1. SnBr2 (P63/m), (0001) surface, 8.8 Å film: HSE12s calculated energy band gap 3.65 eV [measured: bulk SnBr2 (Pnma): band gap 3.4 eV (powder, 300 K, diffuse reflectance)]
2. Cs2PbCl2Br2 (I4/mmm): HSE06 unit cell dimension a 5.681 Å, lattice constant c 18.30 Å, calculated density 3.956 g/cm3, average nearest-neighbor distance 3.110 Å, shortest interatomic contact 2.841 Å
3. K₂RuF₂Cl₄ (C2/m, No. 12), Ca_K, 1 in 8: PBEsol calculated width of the largest electronic gap close to EF 1.183 eV, calculated E_gap (HOMO-LUMO) 0.000 eV
4. (010) TaW₃ surface (Immm, No. 71), 6.7 Å film: HSE06 (remark: doubtful) electronic density of states near the Fermi level (within about 0.2 eV) 0.726 states/eV per atom
5. (11-20) TiCoSi₄ surface (R-3m, No. 166), 5.4 Å film: r²SCAN surface energy 1.86 J/m2
6. (101) RhNi₂Zn₃ surface (P4/mmm, No. 123), 8.3 Å film: HSE06 (remark: doubtful: it includes the strain energy of another functional's geometry) surface energy 2.05 J/m2
7. FrAuCl3 (I4/mmm), Ni substituting for Au (4-fold site), 1 in 8: PBEsol+SOC (remark: doubtful: the moment doesn't fit the electron count, so bands are partly filled on this k-mesh) net spin magnetization integrated over the cell 0.840 μB, max. atomic spin moment ms 0.630 μB, maximum on-site orbital magnetic moment (absolute value) 0.032 μB
8. MgVO₃ (Cmcm, No. 63): WC max. atomic spin moment ms 0.975 μB
9. (010) diyttrium trisulfide surface (Pnma, No. 62), 7.7 Å film: r²SCAN electron affinity χ 3.70 eV
10. Hf₃NbAl₂ (P-3m1, No. 164): PET-MAD-S 1.6 (machine-learned potential) (remark: without LO-TO splitting) highest optical phonon frequency at Γ 308 cm⁻¹
11. (11-20) InGa₄PAs₄ surface (R3m, No. 160), 6.0 Å film: HSE06 ionization potential (IP) 5.49 eV
12. Ni₆SnSe₂ (Cm, No. 8), Bi_Sn, 1 in 4: PBEsol electronic density of states near the Fermi level (within about 0.4 eV) 0.746 states/eV per atom
13. Sc₄InS₂ (Cmcm, No. 63), V_Sc[0] (10-fold site), 28-atom cell, from the pure elements: AM05 (remark: doubtful: it includes the strain energy of another functional's geometry) defect formation energy 2.34 eV
14. Hf2TiMoN2 (Amm2), (010) surface, 14.9 Å film: optB88-vdW WF 3.93 eV
15. Mg₂ZnO₃ (P-3m1, No. 164): HSE06@PBE calculated width of the largest electronic gap close to EF 5.024 eV, calculated E_gap (HOMO-LUMO) 5.024 eV
16. distrontium stannate (P4₂/ncm, No. 138), vanadium substitutional on tin, 1 in 4: HSE06 (remark: doubtful) calculated width of the largest electronic gap close to EF 3.050 eV [measured: undoped Sr2SnO4 (Cmce): optical gap 4.6 eV (roughly, at an unstated temperature, by optical absorption)]
17. zinc-blende beryllium selenide, Bi_Be, 1 in 27: OFR2 (remark: doubtful) net spin magnetization integrated over the cell 0.250 μB, max. atomic spin moment ms 0.064 μB
18. (100) TaNbSn surface (I4mm, No. 107), 5.3 Å film: r²SCAN electronic density of states near the Fermi level (within about 0.2 eV) 0.868 states/eV per atom
19. scheelite-type calcium molybdenum oxide (I4₁/a, No. 88): PBEsol formation energy from the elements -2.59 eV per atom [measured: formation enthalpy -1546 kJ/mol, or -2.671 eV/atom (298 K, Kubaschewski's thermochemical tables)]
20. (010) Rb₂LiVS₄ surface (Fddd, No. 70), 16.3 Å film: HSE06 electron affinity χ 3.51 eV
21. Ti₈Al₂C₃N₃ (P3m1, No. 156), O_N (site 2 of 3), 16.7% O: PBEsol electronic density of states near the Fermi level (within about 0.4 eV) 0.406 states/eV per atom
22. ZrV3Mo2N6 (P3m1), neutral V vacancy (site 2 of 3), 48-atom cell: r2SCAN+SOC electronic density of states near the Fermi level (within about 0.4 eV) 0.510 states/eV per atom
23. (110) Sc₄Te₄Se surface (C2/m, No. 12), 11.3 Å film: HISS electronic density of states near the Fermi level (within about 0.2 eV) 0.347 states/eV per atom
24. Zr2Ta2MoC5 (Imm2), B substituting for C (site 2 of 5), 1 in 15: r²SCAN unit cell dimension a 3.207 Å, b-axis length 4.554 Å, lattice constant c 16.05 Å, avg. dopant–NN distance (6 neighbors) 2.290 Å, ΔV_atom/V_atom 0.684 %
25. (010) double perovskite Ca₂ScOsO₆ surface, 5.6 Å film: HISS (remark: not the ground state) calculated energy band gap 3.33 eV
26. KVCl₆ (F-43m, No. 216): r²SCAN cell volume per atom 28.5 Å³/atom
27. zirconium boride (P-3m1, No. 164), Ni_Zr, 1 in 18: PBEsol electronic density of states near the Fermi level (within about 0.4 eV) 0.163 states/eV per atom
28. SiSe (Cmc21), sheet, 3 layers: HISS electron affinity χ 4.04 eV
29. Cr2Rh (Fd-3m), V substituting for Cr, 1 in 16: PBEsol substitution energy E_sub -0.31 eV
30. LuScGe₂ (Pm, No. 6): SOGGA electronic density of states near the Fermi level (within about 0.4 eV) 0.472 states/eV per atom, formation energy referenced to the Cmcm phases of ScGe and LuGe 8.636 meV/atom
31. RhGa₄Al (I4/mcm, No. 140), Fe_Al, 25% Fe: r²SCAN unit cell dimension a 6.309 Å, lattice constant c 9.791 Å, avg. dopant–NN distance (2 neighbors) 2.520 Å, ΔV_atom/V_atom -1.164 %
32. (010) CaYCu₂Ga₄ surface (Amm2, No. 38), 10.6 Å film: HSEsol WF 3.95 eV